First-principles data

Crystal	Symmetry	Case	Theory	Volume [A^3/atom]	lab value
Fe₂Co₃Ag₃	P4mm	-	GGA-PBEsol	13.2	-
PdSn₄	Ccce	-	GGA-PBE	25.0	volume 23.55 Å³/atom (diffraction)
ordered CdS₀.₂₅Se₀.₂₅Te₀.₅	Pm	-3% biaxial strain in the (001) plane	PET-OMat-S (machine-learned potential)	31.1	-
Sb₂O₃ (antimony sesquioxide)	P3̄m1	-	AM05	14.3	Sb2O3 (Fd-3m): volume 17.34 Å³/atom (diffraction)